Simulation summary

Within r²SCAN, CaAgGa2Al in I-4m2 is found to have a permittivity at 633 nm (ε1) of 4.5 and a permittivity at 633 nm (ε2) of 20.

Within r²SCAN, Co2S3 (cobaltic sulfide) in R-3 is found to have an energy of formation of -0.5 eV per atom. Experiment gives Co2S3 (phase not stated) a formation enthalpy of -213.5 kJ/mol (298 K).

In5Sn in C2/m was studied in r²SCAN, where its permittivity at 633 nm (ε1) equals -35 and its permittivity at 633 nm (ε2) equals 30.

Ba8Pt3Au in R-3m was studied in r²SCAN+rVV10, where its electrons per atom (filled shells, Ba 5p) equals 6.0, its band centre from the Fermi level (filled shells, Ba 5p) equals -14.27 eV, its electrons per atom (filled shells, Pt 5d) equals 9.5, its band centre from the Fermi level (filled shells, Pt 5d) equals -3.06 eV, its electrons per atom (filled shells, Au 5d) equals 9.8 and its band centre from the Fermi level (filled shells, Au 5d) equals -4.98 eV.

Pt4B3 in C2/c was studied in r²SCAN, where its permittivity at 633 nm (ε1) equals -2.3 and its permittivity at 633 nm (ε2) equals 22.

NbV6Mo5 in Cmmm was studied in r²SCAN, where its nearest neighbours (V–Mo) equals 2.62 Å and its nearest neighbours (Nb–V) equals 2.68 Å.

Within r²SCAN+rVV10, Ba2(C2HO4)2(C2O4)·2H2O in P21/c is found to have an electron mass (at 8° from [10−1]) of 1.7 m_e and an electron mass (at 16° from [101]) of 5.4 m_e.

Within r²SCAN+rVV10, C14H9O10S2Yb in P-1 is found to have a nearest neighbours (H–O) of 0.96 Å, a nearest neighbours (H–C) of 1.08 Å, a nearest neighbours (C–O) of 1.22 Å, a nearest neighbours (C–C) of 1.39 Å, a nearest neighbours (O–S) of 1.45 Å and a nearest neighbours (Yb–O) of 2.19 Å.

Within r²SCAN, Eu2O2(CN2) in P-3m1 is found to have a states at the Fermi level of 0.24 per eV per atom.

Within r²SCAN, ErAgPb in P-62m is found to have a nearest neighbours (Ag–Pb) of 2.86 Å and a nearest neighbours (Er–Pb) of 3.16 Å.

FeSb2 in I4/mcm was studied in r²SCAN (remark: metallic, and in good metals electrons carry most of the heat), where its bulk over shear modulus equals 2.72, its longitudinal sound speed equals 3.82 km/s, its transverse sound speed equals 1.90 km/s, its mean sound speed equals 2.13 km/s, its Debye temperature equals 231 K and its minimum lattice thermal conductivity equals 0.56 W/(m K). In experiments on FeSb2 (Pnnm), the mean speed of sound is 3.05 km/s (powder, 50 K) and the Debye temperature is 327 K.

Hf6Co7Ga16 in Fm-3m was studied in r²SCAN, where its states at Fermi level with spin-orbit coupling equals 0.61 per eV per atom.

Zr2Se in Pnnm was studied in r²SCAN, where its shear modulus equals 60.0 GPa, its Young's modulus equals 155 GPa, its Poisson ratio equals 0.29, its density equals 7.14 g/cm³, its hydrostatic bulk modulus equals 125 GPa and its universal anisotropy index equals 0.70.

BaAg7Zn5 in Imm2 was studied in r²SCAN, where its energy of formation equals -0.1 eV per atom.

Within r²SCAN+rVV10, TlGa3I4 in Cmmm is found to have a nearest neighbours (Ga–I) of 3.22 Å and a nearest neighbours (Tl–I) of 3.40 Å.

Within r²SCAN, CsCl-type sodium hydride (remark: elastically unstable) is found to have a density of 1.58 g/cm³. As measured, NaH (rock-salt, Fm-3m) has a density of 1.36 g/cm³.

CsY(SO4)2 in P-3 was studied in r²SCAN, where its field gradient Vzz (S) equals -3.03 ×10²¹ V/m², its field gradient's asymmetry (S) equals 0.00, its quadrupole coupling size (S) equals 5.09 MHz and its highest NQR line (S) equals 2.54 MHz.

Tl2CuAsO4 in P21 was studied in r²SCAN shifted to the HSE06 gap, where its refractive index at 589 nm (at 43° from c) equals 2.17, its refractive index at 589 nm (along b) equals 2.25 and its refractive index at 589 nm (at 35° from a) equals 2.26.

Ba2N2S in C2/c was studied in HSE06, where its sizes of the largest moments within atomic spheres (N) equals 0.25 μB.

Ca8Ag2In in Cm was studied in r²SCAN, where its states at the Fermi level per eV per atom of its element (Ca 3d) equals 0.70, its states at the Fermi level per eV per atom of its element (Ag 4d) equals 0.026, its states at the Fermi level per eV per atom of its element (In 5s) equals 0.015 and its states at the Fermi level per eV per atom of its element (In 5p) equals 0.68.

Y3CoSi2 in Pnma was studied in r²SCAN, where its shear modulus equals 47.2 GPa, its Young's modulus equals 118 GPa, its Poisson ratio equals 0.25, its density equals 4.83 g/cm³, its hydrostatic bulk modulus equals 76.7 GPa and its universal anisotropy index equals 0.44.

BaCrCoP2 in I-4m2 was studied in r²SCAN, where its shear modulus equals 43.2 GPa, its Young's modulus equals 106 GPa, its Poisson ratio equals 0.22, its density equals 5.34 g/cm³, its hydrostatic bulk modulus equals 63.8 GPa and its universal anisotropy index equals 0.35.

Zr4Ru2In5 in P2/m was studied in r²SCAN, where its permittivity at 633 nm (ε1) equals 0.40 and its permittivity at 633 nm (ε2) equals 23.

Within r²SCAN, CaMg5S6 in C2/m is found to have a bulk modulus of 75 GPa.